Calculated properties

[LDA] anti-rutile Ti2N (100), 7.4 Å thick: density of states N(E) averaged over approximately E_F ± 0.2 eV = 1.229 states/eV per atom
[PBE] vacancy-ordered double perovskite Rb2TiCl6 (111), 11.8 Å thick: electron affinity = 4.49 eV
[LDA] hexagonal NbSiC2 (10-10) (space group #186), 11.0 Å thick: surface formation energy = 1.78 J/m2
[r²SCAN] N-melilite La2Si3N4O3 (100), 3.9 Å thick (remark: doubtful: it includes the strain energy of another functional's geometry): surface formation energy = 1.73 J/m2
[PBEsol] cubic CrSi (space group #198), neutral silicon on the chromium site, 32-atom simulation cell, Si-rich chemical potentials: defect formation energy = 0.40 eV
[PBE] bcc Fe (110), 16.0 Å thick: mean distance to the closest neighbouring atom = 2.444 angstrom, slab thickness between the outermost nuclei = 13.99 angstrom, min. internuclear distance = 2.442 angstrom
[r²SCAN] rock-salt AgBr (space group #225): cell volume per atom = 24.2 Å³/atom; vs lab value: volume = 24.07 Å³/atom (diffraction)
[PBE] GeSb2Se2Te2, neutral tellurium on the selenium site (3-fold site) in a sheet, 28 atoms per supercell: vertical height h between the lowest and highest atoms = 11.04 angstrom, mean outward displacement of first-shell atoms from the defect site = 0.072 angstrom, largest displacement of a host atom = 0.075 angstrom
[PBE] orthorhombic ordered Hf0.5Zr0.5Si2 (100) (space group #51), 7.3 Å thick: workfunction = 4.28 eV
[PBE] monoclinic LaLuO3 (010) (space group #11), 5.6 Å thick: electron affinity = 1.33 eV
[PBEsol] rhombohedral InCu3O2 (space group #166): cell volume per atom = 15.4 Å³/atom
[rev-vdW-DF2] rhombohedral Ga2Al2Sb3As (11-20) (space group #160), 10.8 Å thick: ionization energy = 4.78 eV